According to hybrid DFT (HSE06), SrAuH3 [R3m, #160] has a calculated energy gap of 1.45 eV.

At the SCAN+rVV10 level, LiS8 [P-1, #2] (at 3 GPa) shows a calculated energy gap of 0.00 eV.

According to DFT (r2SCAN), ordered In0.375Ga0.625As [P3m1, #156] (at the lattice parameters of In3Ga5Sb8) has a calculated energy gap of 0.00 eV.

According to HISS, NiCuSn2 [P-3m1, #164] has a calculated energy gap of 0.00 eV.

According to hybrid DFT (HSE06), Na2ThP2 [P-3m1] (+3% uniaxial strain along [0001]) has a calculated energy gap of 1.94 eV.

At the hybrid DFT (HSE06) level, ordered Y2Sc0.5Al0.5N3 [C2/m, #12] shows a calculated energy gap of 1.30 eV.

At the DFT (r2SCAN) level, Pb4Sn2S2Te3Se [C2] shows a calculated energy gap of 0.46 eV.

According to DFT (LDA), In4Bi3SbS4 [P1, #1] has a calculated energy gap of 0.61 eV.

At the GW (G0W0 from HSE06) level, CaAl2TiO6 [R3, #146] shows a calculated energy gap of 5.95 eV.

According to PBEsol+DMFT, HfCoP [P-62m] (on the lattice of NbCoP) has a calculated energy gap of 0.00 eV.

According to hybrid DFT (HSE06), SiO2 [Ibam, #72] has a calculated energy gap of 7.49 eV. Experimentally, SiO2 (quartz, P3121) has a band gap of 9.0 eV (approximate).

According to HISS, ordered Sn0.5Ge0.5O [P4/nmm, #129] (+2% axial strain along [100] at fixed cross-section) has a calculated energy gap of 1.73 eV.

According to DFT (r2SCAN), NaTlS2 [P-6m2] has a calculated energy gap of 1.30 eV.

According to CAM-B3LYP, GaAl2P3 [C2221, #20] has a calculated energy gap of 5.03 eV.

At the r2SCAN+SOC level, ordered W0.6Mo0.4C [P-6m2, #187] shows a calculated energy gap of 0.00 eV.

At the WC level, La3Y2Ta2O12 [Cm, #8] (remark: doubtful: a missing or small moment may come from starting with too little spin, or none) shows a calculated energy gap of 0.00 eV.

According to DFT (LDA), MgSc2HfO6 [R3, #146] has a calculated energy gap of 4.55 eV.

At the hybrid DFT (HSE06) level, ordered Mg0.5Cd0.5Te [P-4m2, #115] shows a calculated energy gap of 2.31 eV.

According to WC, RbKO [P42/mmc, #131] has a calculated energy gap of 1.47 eV.

At the HISS level, Ga3Al2BN6 [P3m1, #156] shows a calculated energy gap of 4.93 eV.

According to DFT (r2SCAN), Y3Sc2Al2N7 [R-3m, #166] has a calculated energy gap of 0.54 eV.

According to B1WC, SnCdS2 [C2, #5] has a calculated energy gap of 1.14 eV.

According to hybrid DFT (HSE06), Nb3C2P [P63/mmc, #194] has a calculated energy gap of 0.00 eV.

At the DFT (LDA) level, ordered ZnS0.5Te0.5 [R3m, #160] (biaxially strained by +1% in the (10-10) plane) (remark: doubtful: the gap is so narrow that the bands may be crossed or inverted) shows a calculated energy gap of 0.06 eV. Experiment gives unstrained ZnS0.5Te0.5 (alloy) a band gap of 2.36 eV.

At the DFT (r2SCAN) level, HfZrCu2 [P4mm] (on the lattice of HfZrAg2) shows a calculated energy gap of 0.00 eV.

According to hybrid DFT (HSE06), BaCu2GeS4 [P3121, #152] (biaxially strained by -0.8% in the (0001) plane) has a calculated energy gap of 2.43 eV. In the lab, unstrained BaCu2GeS4 (P3121) shows a band gap of 2.49 eV (UV-vis diffuse reflectance).

According to MS0, InGa6P7 [Imm2, #44] has a calculated energy gap of 1.92 eV.

According to rev-vdW-DF2, ordered Cd0.2Hg0.8Se0.8Te0.2 [I-4m2, #119] has a calculated energy gap of 0.00 eV.

At the OFR2 level, Mg3Hf4Zr2N3 [P-1, #2] shows a calculated energy gap of 0.00 eV.

According to DSH, CdHgZn4S4Se2 [Cm, #8] has a calculated energy gap of 2.26 eV.

According to RS-DDH, beta-Cu2HgI4 (+3% axial strain along [001] at fixed cross-section) has a calculated energy gap of 2.05 eV. When Cu2HgI4 (I-42m) is measured, the band gap is 1.96 eV (film, optical measurement).

At the evGW0@PBEsol level, ordered CaAl0.5Ga1.5Te4 [Pm, #6] shows a calculated energy gap of 1.40 eV.